formula, space group, system, measured, theory, remark, result
rock salt cadmium selenide, -, "Ru at the Cd position, 3.7% Ru-doped", "undoped CdSe (hexagonal): band gap = 1.75 eV (direct, A valence band)", B1WC, doubtful, calculated widest band gap in the vicinity of the Fermi level 0.244 eV; calculated gap between the highest occupied and lowest unoccupied levels 0.244 eV
Ag2 Ge1 K2 S4, Fddd, "Ba at the K position, 1-in-8 replacement", -, r²SCAN+SOC, -, calculated widest band gap in the vicinity of the Fermi level 1.561 eV; calculated gap between the highest occupied and lowest unoccupied levels 0.000 eV
cubic hafnium(IV) nitride, I-43d, "Mn at the Hf position, 16.7% Mn-doped", "undoped Hf3N4 (I-43d): band gap = 1.8 eV (at an unstated temperature, by x-ray absorption and emission)", DFT-HSE06, -, calculated widest band gap in the vicinity of the Fermi level 1.013 eV; calculated gap between the highest occupied and lowest unoccupied levels 1.013 eV; net spin magnetic moment per cell 3 μB; largest local spin magnetic moment μ_spin 3.067 μB
BaCaZnP2, Cmc21, "Sr substituting for Ca, 1 in 12", -, r²SCAN+SOC, -, calculated widest band gap in the vicinity of the Fermi level 0.910 eV; calculated gap between the highest occupied and lowest unoccupied levels 0.910 eV